Q: What does r2SCAN give for Ba2MgS2Br2 (space group No. 139)?
A: The theoretical band gap is 2.94 eV.

Q: What does evGW0@r2SCAN give for C2Cl4N3P (space group No. 63)?
A: The theoretical band gap is 6.74 eV.

Q: What does SCAN+rVV10 give for Au5Cu3 (space group I4mm)?
A: The theoretical band gap is 0.00 eV.

In the lab, unstrained Mn2B (phase not stated) shows a band gap of 0 eV (a metal, no gap).
Task: estimate the r2SCAN result for Mn2B (dimanganese boride) (space group No. 140) (under uniaxial strain of +3% in the [100] direction, other dimensions fixed).
Answer: theoretical band gap 0.00 eV

Q: What does rev-vdW-DF2 give for PbP (space group No. 164)?
A: The theoretical band gap is 0.00 eV.

Q: What does vdW-DF2 give for Pt3Ni2 (space group P-1) (no spin)?
A: The theoretical band gap is 0.00 eV.

Task: estimate the HSE06 result for Au6PNbS8 (space group No. 115) (lattice fixed to that of Ag6PNbS8).
Answer: theoretical band gap 1.00 eV

Q: What does PBEsol give for Fe6Pt5Ni (space group Immm) (+2% biaxial strain in the (100) plane, other dimensions held)?
A: The theoretical band gap is 0.00 eV.

Task: estimate the r2SCAN result for Mg3TiRh4 (space group No. 123) (under uniaxial strain of +3.6% in the [001] direction, other dimensions fixed).
Answer: theoretical band gap 0.00 eV

Task: estimate the PBEsol result for MgSbTe2I (space group No. 12).
Answer: theoretical band gap 1.19 eV

Task: estimate the r2SCAN result for CdHg2ZnS4 (space group No. 5).
Answer: theoretical band gap 0.80 eV

Q: What does r2SCAN give for Mn2CoPd9 (space group I4/mmm) (I4/mmm order with 56% unlike pairs)?
A: The theoretical band gap is 0.00 eV.

In the lab, CuInS2 (I-42d) shows a band gap of 1.53 eV (bulk).
Task: estimate the r2SCAN+D3(BJ) result for CuAu-ordered copper indium sulfide.
Answer: theoretical band gap 0.37 eV

Experiment gives unstrained CaTiO3 (Pnma) a band gap of 3.2 eV (powder, 295 K, UV-vis absorption).
Q: What does HSE06 give for tetragonal CaTiO3 (space group I4/mcm) (+0.75% uniaxial strain along [110])?
A: The theoretical band gap is 3.81 eV.

Task: estimate the PBEsol+DMFT result for Mn4FeNi3 (space group No. 47) (+1% uniaxial deformation along [010]).
Answer: theoretical band gap 0.00 eV

As measured, unstrained CrB2 (P6/mmm) has a band gap of 0 eV (a metal, no gap).
Q: What does HSE06 give for CrB2 (chromium diboride) (space group No. 166) (-2.4% biaxial strain parallel to (10-10))?
A: The theoretical band gap is 0.00 eV.

Task: estimate the r2SCAN result for Cd2Sn2SeS3 (space group No. 139).
Answer: theoretical band gap 0.00 eV

Measurements on HgBrI (alloy, Cmc21) at ambient pressure find a band gap of 2.7 eV (approximate absorption edge from UV-vis diffuse reflectance).
Task: estimate the HSE06+D3 result for HgBrI (space group No. 36) (at 1 GPa).
Answer: theoretical band gap 3.05 eV

Q: What does PBEsol give for Pb2CoSbO6 (space group No. 225) (remark: doubtful: the cells may be in different spin or electronic states, so their differences needn't come from the stated change)?
A: The theoretical band gap is 0.00 eV.

Task: estimate the CAM-B3LYP result for Cs2NaLi2Br5 (space group P-1).
Answer: theoretical band gap 8.40 eV

Task: estimate the PBEsol result for GaBiO (space group R-3m).
Answer: theoretical band gap 0.00 eV

Q: What does HSE12 give for Sr4Te3 (space group R-3m) (-2.4% uniaxial strain along [1-100])?
A: The theoretical band gap is 0.00 eV.

Task: estimate the rSCAN result for CaPbHgO2Cl2 (space group Cm).
Answer: theoretical band gap 3.14 eV

Task: estimate the PBEsol+DMFT result for PdTi (space group No. 221) (at 16 GPa).
Answer: theoretical band gap 0.00 eV

Measurements on unstrained U3Si (I4/mcm) find a band gap of 0 eV (metallic, no gap).
Task: estimate the r2SCAN result for U3Si (triuranium silicide) (space group No. 140) (+1.2% biaxial strain parallel to (100)).
Answer: theoretical band gap 0.00 eV

Task: estimate the r2SCAN+SOC result for Cu9In2Ge (space group No. 139) (I4/mmm-ordered, unlike-pair fraction 67%).
Answer: theoretical band gap 0.00 eV

Q: What does HSE06 give for Sc8Pt4Cu2ZnCd (space group No. 10) (-2.4% biaxial strain parallel to (001))?
A: The theoretical band gap is 0.00 eV.

Q: What does PBEsol+DMFT give for Zr8OsRu (space group No. 2) (-1.6% uniaxial deformation along [001])?
A: The theoretical band gap is 0.00 eV.

Q: What does WC give for Ba2PdAg3Ga4 (space group No. 115)?
A: The theoretical band gap is 0.00 eV.

Q: What does HSE06 give for C4H12Cl2CoN20 (space group No. 104) (at 8 GPa)?
A: The theoretical band gap is 3.81 eV.

Q: What does HISS give for Ca2Rh (space group I4/mmm)?
A: The theoretical band gap is 0.00 eV.

Q: What does revTPSS give for Mo2PtCo5 (space group No. 38)?
A: The theoretical band gap is 0.00 eV.